PET-OMat-S (machine-learned potential) gives Cd5Sn (R32) (biaxially strained by +2% in the (0001) plane) a cell volume per atom of 24.5 Å3/atom.

PBE+D3(BJ) gives 3R-tungsten(IV) sulfide (R3m) (biaxially strained by -1.5% in the (0001) plane) an εzz (z normal to the (0001) plane) of 0.752 %.

PBE+D3(BJ) predicts that CuInF4 (C2/m) (biaxially strained by -1.6% in the (001) plane) (remark: doubtful) has a lowest optical-branch frequency at the BZ center (negative for an imaginary mode) of 65.21 cm-1.

SCAN predicts that CoPtCu (P3m1) (in the unit cell of CoNiCu) has a computed band gap Eg of 0.00 eV.

r²SCAN gives bct elemental tin (I4/mmm) (biaxially strained by +1.2% in the (110) plane) (remark: doubtful) a strain energy per atom of 0.946 meV per atom.

HSE06@PBE predicts that Mg4GeSiO8 (C2/m) has a computed band gap Eg of 4.92 eV.

PET-OMAD-S (machine-learned potential) predicts that Sc4AlGaN6 (P4/nmm) (-1.5% biaxial strain in the (100) plane) has a strain energy per atom of 7.544 meV per atom and a mean in-plane stress σ∥ (positive = tensile) of -7.775 GPa.

LDA gives magnesium zirconium trioxide (Amm2) a formation energy of -3.09 eV per atom.

PBEsol gives ZrSnHf2Si4O16 (Immm) a computed band gap Eg of 1.87 eV.

r²SCANh predicts that lutetium sesquioxide (P-3m1) (in the unit cell of La2O3) has a computed direct band gap of 4.101 eV. As measured, unstrained Lu2O3 (Ia-3) has a band gap of 5.5 eV.

PET-OMat-S (machine-learned potential) predicts that SrCaCu2Sb2 (P-3m1) (-1% axial strain in the [0001] direction) has a cell volume per atom of 24.7 Å3/atom.

PET-MAD-S 1.6 (machine-learned potential) gives monoclinic gallium sesquiselenide a cell volume per atom of 25.2 Å3/atom. In the lab, it shows a volume of 24.56 Å³/atom (diffraction).